At the DFT (PBEsol) level, the Co-Ni compound Co2Ni [Cm, No. 8] (uniaxial [001] strain of +3%, laterally clamped) shows an electronic density of states near the Fermi level (within about 0.2 eV) of 0.976 states/eV per atom, a DOS spin polarization near E_F of -69.36 %, a maximum local spin moment of 1.653 μB, a strain-induced change in total energy of 9.996 meV atom⁻¹ and a uniaxial stress (tension positive) of 10.19 GPa.

According to GFN1-xTB (tight binding), indium gallium aluminum nitride (In6GaAlN8) [P3m1, No. 156] has a frequency of the lowest Γ-point optical mode (negative values denote imaginary frequencies) of 60.93 cm^-1.

At the DFT (PBEsol) level, magnesium manganese selenide (MgMn3Se4) [P-4m2, No. 115] (remark: doubtful) shows a hole conductivity effective mass (directional harmonic mean) of 2.580 m₀.

At the DFT (PBE) level, Hf2ZrNb2N5 [I4mm] shows a formation energy of -1.47 eV/atom.

At the DFT (PBEsol) level, ordered In0.5Al0.5P [P-4m2, No. 115] (uniaxially strained by +2% along [001]) shows a lattice parameter along the a axis of 3.981 angstrom, a c of 5.775 angstrom, a ρ_calc of 3.698 g/cc, an average nearest-neighbor distance of 2.426 angstrom, a shortest P–neighbor distance in the first coordination shell of 2.390 angstrom and a maximum distance from P to its first-shell neighbors of 2.531 angstrom.

According to GFN1-xTB (tight binding), GeTi3O8 [R3m, No. 160] (+3.6% equibiaxial strain in (0001)) has a strain-induced change in total energy of 18.98 meV atom⁻¹ and an avg. in-plane stress (+ = tension) of 3.997 GPa.

At the PBE0@PBE level, Zn3P2 (trizinc diphosphide) [Ia-3, No. 206] shows a calculated lowest direct band-gap energy E_dir of 1.721 eV. Experiment gives Zn3P2 (tetragonal, P42/nmc) a band gap of 1.5 eV (direct).

At the MACE-MPA-0 (machine-learned potential) level, the Co-Ni-Cu compound Co3NiCu4 [C2, No. 5] shows a cell volume per atom of 11.4 Å^3/atom.

At the DFT (LDA) level, Hf2Ti3B2C3 [Cm] (+1% biaxial strain in the (010) plane) shows an electronic density of states near the Fermi level (within about 0.2 eV) of 0.312 states/eV per atom.

At the DFT (PBE) level, indium gallium aluminum nitride (In2GaAlN4) [P-42m, No. 111] shows a VRH shear modulus G of 74.95 GPa, an E_VRH of 192.5 GPa, an elastic stiffness constant C11 of 206.4 GPa, an elastic stiffness constant C12 of 118.6 GPa and an elastic stiffness constant C13 of 119.7 GPa.

At the DFT (PBE) level, LiInTe2 (lithium indium ditelluride) [R3m, No. 160] (remark: doubtful) shows a VRH shear modulus G of 10.55 GPa, an E_VRH of 27.83 GPa, an elastic stiffness constant C11 of 44.94 GPa, an elastic stiffness constant C12 of 23.68 GPa, an elastic stiffness constant C13 of 13.86 GPa and an elastic stiffness constant C33 of 40.23 GPa.

At the DFT (PBEsol) level, CO2 (carbon dioxide) [P213, No. 198] shows a ρ_calc of 2.144 g/cc, an average nearest-neighbor distance of 1.254 angstrom, a lattice parameter along the a axis of 6.484 angstrom and an average of the 4 shortest interatomic distances from the C site of 1.520 angstrom. When CO2 (solid, Pa-3) is measured, the density is 1.56 g/cm³ (solid).

According to WC, a 2D form of ordered Sn0.5Ge0.5O (uniaxially strained by +2.4% along a shortest lattice vector, transverse dimensions unchanged) has an E_vac − E_VBM of 5.35 eV.

According to mBJ, HfZrTi2O8 [C222] (+1.5% uniaxial strain along [010]) (remark: doubtful) has an electron band mass of 1.16 m₀.

At the DFT (LDA) level, the Co-Al-Ni compound CoAlNi [P3m1, No. 156] shows a net magnetization of 0.28 Bohr magnetons per atom.

According to hybrid DFT (HSE06), BaSrHfTiO6 [Pmmm, No. 47] has a calculated lowest direct band-gap energy E_dir of 3.895 eV.

According to PBE+D3, AuLuSSe [R3m, No. 160] has an electronic density of states near the Fermi level (within about 0.2 eV) of 0.029 states/eV per atom.

According to DFT (PBE), Tl2As2SnS6 [P-3] (+1% uniaxial strain along [0001]) has a cell volume per atom of 27.2 Å^3/atom. When unstrained Tl2As2SnS6 (P-3) is measured, the volume is 25.17 Å³/atom (diffraction).

According to DFT (PBE), lanthanum ruthenium aluminum oxide (La2RuAlO6) [R-3, No. 148] has a calculated E_g of 0.00 eV.

At the DFT (PBEsol) level, niobium titanium vanadium oxide (Nb2TiVO8) [Cm, No. 8] (-0.8% equibiaxial strain in (001)) shows a lattice parameter along the a axis of 12.13 angstrom, a lattice parameter b of 3.869 angstrom, a c of 6.603 angstrom, a ρ_calc of 4.613 g/cc, an average nearest-neighbor distance of 1.886 angstrom and a shortest V–neighbor distance in the first coordination shell of 1.849 angstrom.

At the r2SCAN+D3(BJ) level, In2TeP [Imma, No. 74] shows a lattice parameter along the a axis of 6.959 angstrom, a lattice parameter b of 7.111 angstrom, a c of 8.674 angstrom, a ρ_calc of 6.007 g/cc, an average nearest-neighbor distance of 2.758 angstrom and a shortest P–neighbor distance in the first coordination shell of 2.688 angstrom.

According to MACE-MPA-0 (machine-learned potential), PtPdSi [P3m1] has an elastic stiffness constant C44 of 79.06 GPa.

At the HSE06@PBE level, indium gallium aluminum nitride (InGaAl2N4) [P-42m, No. 111] (uniaxially strained by +0.8% along [001]) shows a calculated lowest direct band-gap energy E_dir of 3.086 eV.

At the DFT (r2SCAN) level, a 2D form of ordered ZrS1.25Se0.75 (biaxial strain ε_∥ = +0.8%) shows an electron affinity χ of 5.22 eV.